Calculated properties

1. hexagonal LaThRu₆B₄ (space group #191), -1% biaxial strain in the (10-10) plane: PBEsol V/N 13.1 Å^3/atom
2. CdZnF4 (space group I41/a): PBE V/N 13.2 Å^3/atom
3. Ba2RuSnO6 (space group P4/mmm), -1% biaxial strain in the (001) plane: PBEsol V/N 13.1 Å^3/atom
4. orthorhombic ordered Hf₀.₅Ti₀.₅ (space group #65): PBE V/N 19.9 Å^3/atom
5. orthorhombic Zn₄S₂SeTe (space group #25), -1% biaxial strain in the (010) plane: Stillinger-Weber (force field) V/N 22.6 Å^3/atom
6. orthorhombic CdZn₂S₃ (space group #44), +1% biaxial strain in the (100) plane: PBEsol V/N 21.4 Å^3/atom
7. rhombohedral ordered Ge₀.₂Si₀.₈ (space group #160): GFN1-xTB (tight binding) V/N 22.4 Å^3/atom
8. cubic NbV (space group #221): PBE V/N 16.0 Å^3/atom
9. rock salt LiF: SevenNet-0 (machine-learned potential) V/N 8.5 Å^3/atom [observed: volume 8.17 Å³/atom (diffraction)]
10. monoclinic RbFePBr (space group #9): PBEsol (remark: doubtful) V/N 26.4 Å^3/atom
11. RuNbO4 (space group Cmmm): PBEsol V/N 11.0 Å^3/atom
12. rhombohedral K₂MoCl₃Br₃ (space group #160), -1.5% uniaxial strain along [0001]: PBE V/N 30.4 Å^3/atom